How well do first-principles methods describe VMnFeAl (F-43m)?

Net moment
- calculated, rev-vdW-DF2: 0.243 μB/atom
- calculated, PBEsol+SOC: 0.24 μB/atom
- calculated, r2SCAN: 1.02 μB/atom
- calculated, PBEsol: 0.24 μB/atom
- calculated, WC: 0.239 μB/atom
- calculated, LDA: 0.156 μB/atom
- measured: 0.21 μB (saturation moment per atom, quaternary Heusler with Fe/Mn disorder, 3 K, isothermal magnetization)